DFT results

Compound  Space group  Functional  Remark  V/N [Å³/atom]  expt.
hexagonal rhenium diboride  -  HSE06+D3  -  8.8  volume = 9.08 Å³/atom (diffraction)
FeAl  Pm-3m  HSE06+D3  -  12.8  volume = 12.32 Å³/atom (diffraction)
monoclinic Tl2Te3 (dithallium tritelluride)  No. 9  optB86b-vdW  -  34.7  volume = 32.91 Å³/atom (diffraction)
orthorhombic CoFe2O4 (cobalt ferrite)  No. 74  r2SCAN  -  10.3  -
rhombohedral LiNO3 (lithium nitrate)  No. 167  HSE06  -  9.7  -
orthorhombic BiO(IO3) (bismuthyl iodate)  No. 29  AM05  -  14.9  volume = 14.96 Å³/atom (296 K, diffraction)
monoclinic ICl (iodine(I) chloride)  No. 14  BLYP  it relaxed far from the starting structure  147.6  volume = 35.72 Å³/atom (diffraction)
Nb3Se5Cl7  P21/m  r2SCAN+D3  -  25.0  volume = 24.81 Å³/atom (diffraction)
CrB-type NbB  Cmcm  LAK  -  11.7  volume = 11.39 Å³/atom (diffraction)
orthorhombic In4Ba5Te4S7  No. 44  MS2  -  31.9  volume = 31.43 Å³/atom (293 K, diffraction)
MnP-type platinum monogermanide  -  r2SCAN+D4  -  16.3  volume = 16.14 Å³/atom (diffraction)
rock-salt lithium bromide  -  optB86b-vdW  -  20.3  volume = 20.81 Å³/atom (diffraction)